WMoTeSe3 (Cm), neutral Te-on-Mo antisite (next to 5 Se and 1 Te), 24-atom cell, from the pure elements | DFT-PBEsol (remark: doubtful: it includes the strain energy of another functional's geometry) | formation energy 4.34 eV
GaAl3As4 (P1), Si substituting for Ga, 1 in 4 | PBE+D3 (remark: doubtful: it includes the strain energy of another functional's geometry) | substitution energy 1.48 eV
CuPt-ordered Ga0.5Al0.5As(11-20) slab, slab thickness = 10.1 Å | DFT-r2SCAN | ionization energy 5.41 eV
ordered In0.5Al0.5N, (010) surface slab, ≈12-Å-thick layer with the outermost In substituted by Ga, indices in the ordered crystal's lattice basis | DFT-r2SCAN | theoretical band gap 1.72 eV
ordered InTe0.5S0.5(100) slab (Pmn21, No. 31), slab thickness = 4.3 Å | DFT-PBE | mean distance to the nearest neighbour 2.592 Å | distance between the film's outermost nuclei 3.717 Å | shortest distance between two atoms 2.474 Å
HfSnO4(010) slab (Cmmm, No. 65), slab thickness = 10.2 Å | DFT-PBE | electron affinity 5.96 eV
hcp Fe (P63/mmc), (0001) surface, 21.1 Å film | DFT-PBEsol (remark: doubtful) | density of states within about 0.2 eV of the Fermi level 1.378 states/eV per atom
Pb3S2Se (P-1, No. 2), neutral V_S center (site 1 of 3), pure-element reservoirs, 36-atom supercell | PET-OMat-S (machine-learned potential) | formation energy 2.24 eV
A15 Nb3Bi | DFT-PBE | density 10.44 g/cm³ | mean distance to the nearest neighbour 2.766 Å | lattice constant a 5.373 Å | mean distance from Bi to its 12 nearest neighbours 3.003 Å; vs experiment: a = 5.32 Å (A15)
Al2AsPO8 (I-4, No. 82), neutral O_i center, pure-element reservoirs, 24-atom supercell | DFT-r2SCAN (remark: doubtful: it includes the strain energy of another functional's geometry) | formation energy 1.96 eV
BiSbSeTe2 (C2/m, No. 12), free-standing 2D crystal, 1 monolayer | PBE+D3(BJ) | electron affinity 4.36 eV
ordered Ge0.5Si0.5O2(001) slab (P21, No. 4), slab thickness = 14.1 Å | HSE06@PBE | ionization energy 9.51 eV
Hf2Zr2Se3S5, sheet | DFT-PBEsol (remark: doubtful: it includes the strain energy of another functional's geometry) | energy of mixing from HfZrSe4 and HfZrS4 as such sheets 1.054 meV/atom
CoNiSi4 (C2/m, No. 12) | DFT-PBEsol | density of states within about 0.4 eV of the Fermi level 0.202 states/eV per atom
thortveitite-type Cd2As2O7 (C2/m) | PBEsol+D3(BJ) | theoretical smallest direct gap 1.956 eV
diamond cubic Si (Fd-3m), (110) surface, 17.4 Å film, hydrogen-capped | DFT-HSE06 | ionization energy 5.05 eV
Nb4WCN4 (P3m1), P substituting for N (site 2 of 4), 1 in 16 | DFT-PBEsol | lattice constant a 2.956 Å | lattice constant c 14.38 Å | mean distance from the doped site to its 6 nearest neighbours 2.332 Å | change in volume per atom 2.376 %
Sn3S2Se4 (Cm, No. 8) | DFT (LDA) | bulk modulus 39 GPa
HfZrTi2O8 (Pmm2), neutral Zr interstitial, 24-atom cell | AM05 (remark: doubtful) | net spin moment of the cell 0.124 μB | largest spin moment on one atom 0.052 μB
NaFeAs (P4/nmm), (100) surface, 3.9 Å film | DFT-PBE (remark: doubtful) | surface energy 0.92 J/m2
Bi2GaSbTe6 (Cm, No. 8) | TPSS (remark: doubtful: it includes the strain energy of another functional's geometry) | energy of mixing from BiSbTe3 and BiGaTe3 in the C2/m structure 7.956 meV/atom
TaAl (P4/mmm, No. 123) | DFT (LDA) | density of states within about 0.4 eV of the Fermi level 0.446 states/eV per atom
MnO (manganese(II) oxide), (110) surface slab, with a thickness of about 9 Å | DFT-PBEsol (remark: not the ground state) | theoretical band gap 0.00 eV
epsilon-indium monoselenide, free-standing 2D crystal, 1 monolayer | DFT (LDA) | electron affinity 4.72 eV; vs experiment: InSe (layered, R3m): electron affinity 4.45 eV (few layers)
C14 Laves phase KAu2(10-10) slab, slab thickness = 10.0 Å | PW91 (remark: doubtful: it includes the strain energy of another functional's geometry) | surface energy 0.33 J/m2
In4GaAlP6 (Pm, No. 6) | optB88-vdW (remark: doubtful: it includes the strain energy of another functional's geometry) | energy of mixing from Ga5AlP6 and In5AlP6 in the Pm structure 10.15 meV/atom
TiSnS2Se2 (P2/m, No. 10), free-standing 2D crystal, 2 layers thick | MS2 | density of states within about 0.2 eV of the Fermi level 0.176 states/eV per atom
ordered Hf0.8Zr0.2S2, As_S center (site 3 of 3) in a sheet, 5% As doping | DFT-PBEsol | height between the outermost atoms 3.162 Å | mean distance from the doped site to its 3 nearest neighbours 2.671 Å | change in area per atom -0.490 %
CoNi2Al3 (Cmmm), neutral Al vacancy (next to 2 Co and 6 Ni), 24-atom cell | DFT-PBE | density of states within about 0.4 eV of the Fermi level 0.597 states/eV per atom | spin polarisation near the Fermi level -0.01 % | largest spin moment on one atom 0.038 μB
FeTi2O4 (Fd-3m, No. 227) | DFT-PBEsol | density 4.826 g/cm³ | mean distance to the nearest neighbour 1.969 Å | lattice constant a 8.403 Å | mean distance from Fe to its 4 nearest neighbours 1.943 Å; vs experiment: a = 8.47 Å (spinel)
alpha-LiSiNO(100) slab, slab thickness = 10.5 Å | DFT-PBE | ionization energy 5.96 eV
Ta2V(001) slab (Fmmm, No. 69), slab thickness = 6.6 Å | DFT-PBEsol | mean distance to the nearest neighbour 2.621 Å | distance between the film's outermost nuclei 4.141 Å | shortest distance between two atoms 2.621 Å